First-principles data

Calculations on rhombohedral MoV3O6 in R3 with HSE06 yield a computed least direct gap of 1.81 eV.

Calculations on monoclinic KC3O5N4H in P2_1/c with HSE06 yield a computed least direct gap of 2.56 eV.

Calculations on orthorhombic Mg3SiO4F2 in Pnma with HSE06 yield a computed least direct gap of 7.19 eV.

With HSE06, we obtain for LiAl(PO4)(OH) in P-1 a computed least direct gap of 7.97 eV.

Calculations on chalcopyrite CuBSe2 in I-42d with HSE06 yield a computed least direct gap of 2.39 eV.

With HSE06+D3, we obtain for monoclinic C18H10O3NSF5 in P2_1 a computed least direct gap of 4.16 eV, a density of 1.71 g/cm³ and an energy above competing phases of 375 meV/atom.

Calculations on orthorhombic Al2CaS4 in Fddd with HSE06 yield a computed least direct gap of 4.73 eV. As measured, it has a band gap of 4.83 eV (single crystal, 13 K, optical absorption).

Calculations on tetragonal BeMgTe2 in I-42d with HSE06 yield a computed least direct gap of 2.90 eV.